Calculated properties

Compound & Symmetry & System & Theory & Result & lab value \\
\hline
thallium thulium telluride (TlTmTe$_{2}$) & R$\bar{3}$m, rhombohedral & - & the free ion's multiplets & theoretical free-ion effective moment per f ion at 300 K 7.6 Bohr magnetons & - \\
CaAu$_{2}$Ga intermetallic & Pnma, orthorhombic & neutral vacant Ga site (VGa) & r2SCAN meta-GGA & total magnetic moment difference (cell with one vacancy minus perfect cell) 0.00 Bohr magnetons & - \\
Li$_{4}$Sr$_{3}$Si$_{2}$N$_{6}$ & C2/m, monoclinic & - & HSE06 hybrid DFT & calculated min. direct gap 3.23 eV; calculated E$_{g}$^SOC 3.21 eV & - \\
strontium tungsten oxide (Sr$_{5}$W$_{3}$O$_{14}$) & Aea2, orthorhombic & Zr substitutional on Sr (ZrSr) & the study of a defect in HSE06 (with r²SCAN's lattice and size correction) & HSE06 depth of the defect's deepest level from the nearer band edge 0.71 eV & - \\
monoclinic Ta$_{6}$S & - & - & r2SCAN meta-GGA & modulus of rigidity 82 GPa; modulus of elasticity 217 GPa & - \\
lanthanum aluminum telluride (La$_{2}$AlTe) & Cmcm, orthorhombic & - & r2SCAN meta-GGA & ρ$_{calc}$ 5.53 g/cm3; signed distance to the hull of all other phases (positive above) 23 meV per atom; E$_{coh}$ 4.56 eV atom⁻¹; density of states at the Fermi level 0.41 per eV per atom & - \\
LiMnPO4 & Pnma & - & r²SCAN+U & largest site-resolved magnetic moment 4.24 Bohr magnetons; magnetization 0.00 T; energy of the lowest non-ferromagnetic order relative to the ferromagnetic state -13 meV per magnetic atom & ordered moment 4.29 μB (for Mn) \\
Zn$_{3}$TeS$_{2}$ & Imm2, orthorhombic & - & HSE06 hybrid DFT & calculated bandgap 2.10 eV & - \\
In$_{16}$BAs$_{15}$ & I$\bar{4}$3m, cubic & - & r²SCAN+rVV10 & ρ$_{calc}$ 5.62 g/cm3; signed distance to the hull of all other phases (positive above) 86 meV per atom; E$_{coh}$ 3.21 eV atom⁻¹; density of states at the Fermi level 0.22 per eV per atom & - \\
Mg$_{31}$Ru$_{32}$AsP$_{32}$ & Cm, monoclinic & - & r2SCAN meta-GGA & net magnetization 0.00 μB per atom & - \\
Pd4B & C2/c & - & r2SCAN meta-GGA & ρ$_{calc}$ 10.66 g/cm3; signed distance to the hull of all other phases (positive above) -4 meV per atom; E$_{coh}$ 4.76 eV atom⁻¹; density of states at the Fermi level 0.28 per eV per atom & - \\
intermetallic Pr7Ni8AlBi8 & F-43m & - & HSE06 hybrid DFT & ΔE$_{f}$ -0.72 eV atom⁻¹ & - \\
Zr3CdO & Cmcm & (130) surface & r2SCAN meta-GGA & energy of hydrogen adsorption with the regularized-restored SCAN (r²SCAN) functional -1.20 eV & - \\
MnPt$_{5}$ intermetallic & C2/m, monoclinic & - & r2SCAN meta-GGA & net magnetization 0.00 μB per atom & - \\
GdCuIn intermetallic & P$\bar{6}$2m, hexagonal & - & r2SCAN meta-GGA & largest site-resolved magnetic moment 7.21 Bohr magnetons; magnetization 1.40 T; spin polarization ratio at the Fermi energy (absolute value) 21 %; energy of the lowest non-ferromagnetic order relative to the ferromagnetic state 7 meV per magnetic atom & - \\
mercury zinc selenide (HgZn$_{3}$Se$_{4}$) & Pmn2$_{1}$, orthorhombic & - & r2SCAN meta-GGA & ρ$_{calc}$ 6.10 g/cm3; signed distance to the hull of all other phases (positive above) 11 meV per atom; E$_{coh}$ 2.57 eV atom⁻¹ & - \\
iron gallium silicide (Fe$_{3}$GaSi$_{2}$) & P6/mmm, hexagonal & (11$\bar{2}$1) face & r2SCAN meta-GGA & E$_{surf}$ 2.12 J m⁻² & - \\
monoclinic wolframite ScNbO$_{4}$ & - & - & r2SCAN meta-GGA & elongation of the crystal's equilibrium form 1.22; flatness of the equilibrium crystal shape 1.2; area fraction of the dominant facet family in the Wulff shape 23 %; average surface energy of the equilibrium crystal shape 1.155 J m⁻²; 5 nm particle formation energy -3.252 eV atom⁻¹; equilibrium morphology sphericity 0.93 & - \\
zirconium niobium carbide (ZrNb$_{5}$C$_{6}$) & C2/m, monoclinic & interstitial Br ($\mathrm{Br_{i}}$) & r2SCAN meta-GGA & net spin moment change of the simulation cell after inserting one bromine atom 0.00 Bohr magnetons & - \\
SnSb$_{2}$Te$_{4}$ & R$\bar{3}$m, rhombohedral & neutral vacant Te site (VTe), Te-rich limit & r²SCAN+rVV10 & formation energy 1.69 eV & - \\
Y$_{2}$Pt$_{4}$Ga$_{3}$ intermetallic & Cmce, orthorhombic & (021) face & RPBE & ΔE_OOH* (RPBE) 2.65 eV & - \\
LaIr2O6 & P-31m & (0001) surface & r2SCAN meta-GGA & vacuum work function 4.92 eV & - \\
barium indium arsenide (Ba$_{2}$In$_{5}$As$_{5}$) & Pnma, orthorhombic & (102) face & r²SCAN+rVV10 & H$_{2}$O adsorption energy with the functional used in this calculation -1.04 eV & - \\
AcGaN & R-3m & - & r2SCAN meta-GGA & net magnetization 0.00 μB per atom & - \\
Ba2YNbO6 & Fm-3m & - & r2SCAN meta-GGA & volume per atom 15.1 Å³/atom & volume 14.99 Å³/atom (diffraction) \\
hexagonal La$_{2}$O$_{3}$ & P$\bar{3}$m1, trigonal & - & r²SCAN+rVV10 & modulus of rigidity 46 GPa; modulus of elasticity 122 GPa & - \\
AgCd intermetallic & Pm$\bar{3}$m, cubic & (221) face & r2SCAN meta-GGA & vacuum work function 4.12 eV & - \\
Tl-2201 (Tl$_{2}$Ba$_{2}$CuO$_{6}$) & I4/mmm, tetragonal & - & r2SCAN meta-GGA & ΔE$_{f}$ -1.60 eV atom⁻¹ & - \\
Hf$_{24}$Mo$_{8}$C$_{32}$O & Cm, monoclinic & without spin polarization & r2SCAN meta-GGA & volume per atom 11.9 Å³/atom & - \\
BaMg6Ga2 & P4/mmm & - & r2SCAN meta-GGA & net magnetization 0.00 μB per atom & - \\
Sc$_{2}$O$_{2}$(TeO$_{3}$) & P2$_{1}$/c, monoclinic & - & r2SCAN meta-GGA & net magnetization 0.00 μB per atom & - \\
Ho3GaO6 & Cmc21 & - & r²SCAN (on a learned potential's structures, which DFT didn't relax again where its forces were small, with any size correction from that potential's own relaxations) & activation barrier for interstitial hydrogen migration in three dimensions 0.711 eV & - \\